| compound | space group | experiment | functional | volume [Å³ per atom] |
|---|---|---|---|---|
| trigonal Ta9Sn3N4 | P-31m | - | PBEsol | 15.6 |
| rhombohedral rubidium hexafluorotungstate(V) (RbWF6) | R-3 | - | r2SCAN | 16.1 |
| monoclinic Ti2Cr2C3 | C2/m | - | r2SCAN | 10.5 |
| orthorhombic SrCaHf2O6 | Pmc21 | - | r2SCAN | 13.2 |
| BiAlGeO6 | P312 | - | r2SCAN+rVV10 | 10.3 |
| orthorhombic VSbO5 | P212121 | - | r2SCAN+U | 15.2 |
| monoclinic ZrO(OH)2 | P21/c | - | r2SCAN | 8.9 |
| monoclinic Sc2Ga4O9 | C2/m | - | HSE06 | 11.4 |
| orthorhombic Hf8Ga3Ge11BiTe | Amm2 | - | r2SCAN | 18.6 |
| orthorhombic Na3MnO4 | Pmn21 | - | r2SCAN | 14.5 |
| pyrite-type ruthenium disulfide | Pa-3 | volume = 14.72 Å³/atom (diffraction) | rev-vdW-DF2 | 14.9 |
| tetragonal Ba6Zn2Ta3WO18 | I4/mmm | - | r2SCAN | 13.7 |